## 1T-PtS2 (space group P-3m1), -1.2% biaxial strain in the (0001) plane
GFN1-xTB (tight binding) results
volume per atom: 16 A^3/atom
experimental value: unstrained PtS2 (P-3m1): volume 18.26 Å³/atom (diffraction)

## Co3TlN (space group Pm-3m), spins ferromagnetic
vdW-DF results
formation energy: 0.2 eV/atom